compound	space group	method	V/N [Å3/atom]	experiment
Ba3Ge6O9N4	P3	r²SCAN	15.6	-
SrGa2B2O7	Cmcm	r²SCAN	11.7	volume 11.67 Å³/atom (diffraction)